First-principles data

Calculations on KRbU2O6 (Fm-3m, no. 225) with LDA+U yield a magnetic moment of 0.20 Bohr magnetons per atom.
Calculations on Mg5ZnS4TeSe (Pm, no. 6) with PET-MAD-S 1.6 (machine-learned potential) yield a volume per atom of 24.3 Å^3/atom.
With PET-OMat-S (machine-learned potential), we obtain for NbTaGe (I4/mmm, no. 139) an elastic constant C44 of 27.08 GPa and a ν (Hill average) of 0.407.
Calculations on Mg2Hg2SSe3 (P3m1, no. 156) with MS1 yield a ΔE_f of -0.78 eV per atom.
With DFT (PBEsol), we obtain for MnPd11 (Immm, no. 71) (remark: not the ground state) a volume per atom of 14.5 Å^3/atom.
Calculations on YCr2AlO6 (R3, no. 146) with DFT (r2SCAN) yield a G_Hill of 99.25 GPa, an E_Hill of 256.6 GPa, an elastic constant C11 of 357.5 GPa, an elastic constant C12 of 171.2 GPa, an elastic constant C13 of 134.0 GPa and an elastic constant C33 of 286.0 GPa.
With DFT (PBEsol), we obtain for In2Al5P7 (R3m, no. 160) a volume per atom of 21.8 Å^3/atom.
Calculations on C4H4N6Te5 (P21/c, no. 14) with r2SCAN+D4 yield a calculated direct band gap of 0.705 eV.
With DFT (PBEsol), we obtain for Gd2CuO4 (I4/mmm) (-2.4% uniaxial strain along [100]) an electronic DOS in a window of about ±0.2 eV centered on the Fermi energy of 0.111 states/eV per atom, a spin polarization ratio near the Fermi energy of 11.46 %, a largest on-site spin moment of 6.772 μ_B, an E(ε) − E(0) of 4.766 meV per atom and a uniaxial stress σ (positive in tension) of -5.004 GPa.
Calculations on pyrite-type GeN2 (Pa-3) with DFT (PBEsol) yield a median energy of optical excitations of 7.725 eV.
Calculations on CsK2AsO4 (I-42m, no. 121) (-0.5% uniaxial strain along [110]) with HSE06+BSE yield an E_B of the lowest-lying direct exciton of 1.199 eV and a BSE refractive index at 589 nm of 1.725.
Calculations on Mg2Sc3AlO8 (R-3m, no. 166) with LAK (remark: doubtful: it includes the strain energy of another functional's geometry) yield a ΔE_f of -3.49 eV per atom.
With DFT (r2SCAN), we obtain for hafnium germanate (Cmmm, no. 65) a calculated E_g of 2.17 eV.
Calculations on MnAu5Sb (P4/mmm, no. 123) with hybrid DFT (HSE06) yield an electronic DOS in a window of about ±0.2 eV centered on the Fermi energy of 0.333 states/eV per atom, a spin polarization ratio near the Fermi energy of -1.38 % and a largest on-site spin moment of 4.565 μ_B.
With MACE-MPA-0 (machine-learned potential), we obtain for Ni12AlAgCu2 (P-1) (+3% biaxial strain in the (010) plane) a volume per atom of 11.8 Å^3/atom.
With rVV10, we obtain for Te2SbAsCl2 (Cm, no. 8) a calculated E_g of 0.64 eV.
With G0W0+BSE, we obtain for copper sulphate (I-4, no. 82) (on the lattice of AgSO4) an E_B of the lowest-lying direct exciton of 4.030 eV and an E_opt (first bright exciton) of 5.007 eV.
With WC, we obtain for TiNi4Al5 (P4/mmm, no. 123) an electronic DOS in a window of about ±0.2 eV centered on the Fermi energy of 0.501 states/eV per atom.
Calculations on Ti5Nb4Al (P4/mmm, no. 123) (on the lattice of Ti5W4Al) with optB86b-vdW yield an electronic DOS in a window of about ±0.2 eV centered on the Fermi energy of 1.552 states/eV per atom.
With DFT (PBEsol), we obtain for Mn2GeSn (P4/mmm, no. 123) (remark: not the ground state) an elastic constant C33 of 162.7 GPa, an elastic constant C44 of -53.68 GPa, a largest on-site spin moment of 1.749 μ_B, a spin-orbit-induced magnetic anisotropy energy (positive for an easy axis) of 0.056 meV per atom, a K_MCA (> 0 for an easy axis) of 0.628 MJ/m³ and a M_orb for the most magnetic atomic species of 0.026 μ_B.
Calculations on Mo7Ni (Im-3m, no. 229) (on the lattice of Ta7Ni) with TASK yield an electronic DOS in a window of about ±0.2 eV centered on the Fermi energy of 0.959 states/eV per atom, a spin polarization ratio near the Fermi energy of -7.33 % and a largest on-site spin moment of 0.479 μ_B.
With DFT (r2SCAN), we obtain for Sc3PtAu2 (P4/mmm, no. 123) (on the lattice of Sc3PtNi2) (remark: doubtful) an electronic DOS in a window of about ±0.2 eV centered on the Fermi energy of 0.661 states/eV per atom.
With DFT (r2SCAN), we obtain for In4BP5 (I-4m2, no. 119) a volume per atom of 22.5 Å^3/atom.
With DFT (r2SCAN), we obtain for Nb3Cr5C4 (P4mm) (spins alternating (110) planes) an electronic DOS in a window of about ±0.4 eV centered on the Fermi energy of 0.479 states/eV per atom and a largest on-site spin moment of 2.225 μ_B.
With vdW-DF3-opt2, we obtain for Ba2IrRhNb2F2 (P-4m2, no. 115) (on the lattice of Ba2IrRhSb2F2) an electronic DOS in a window of about ±0.2 eV centered on the Fermi energy of 1.078 states/eV per atom.
With DFT (PBEsol), we obtain for Na3LaAs2 (P-3m1, no. 164) a calculated direct band gap of 1.448 eV.
With SevenNet-0 (machine-learned potential), we obtain for Pb7S3SeTe3 (R3m, no. 160) a volume per atom of 30.9 Å^3/atom.
Calculations on HfCuZn (P-62m) with DFT (PBEsol) yield a volume per atom of 15.3 Å^3/atom.
Experimentally, YCu (Pm-3m) has a bulk modulus of 70.5 GPa (single crystal, from single-crystal elastic constants). With PET-OMat-S (machine-learned potential), we obtain for YCu (Cmcm, no. 63) a bulk modulus of 64 GPa.
With DFT (r2SCAN), we obtain for V5Ga2C3 (R-3m, no. 166) a ΔE_f of -0.63 eV per atom.
With N12, we obtain for LaSnO2Br (Fmm2, no. 42) an orientationally averaged effective hole mass (harmonic average) of 1.031 mₑ.
With DFT (r2SCAN), we obtain for AuSn2Sb3 (Cm) (Imm2 order) an electronic DOS in a window of about ±0.4 eV centered on the Fermi energy of 0.177 states/eV per atom and a ΔE relative to the Cc configuration of 2.447 meV per atom.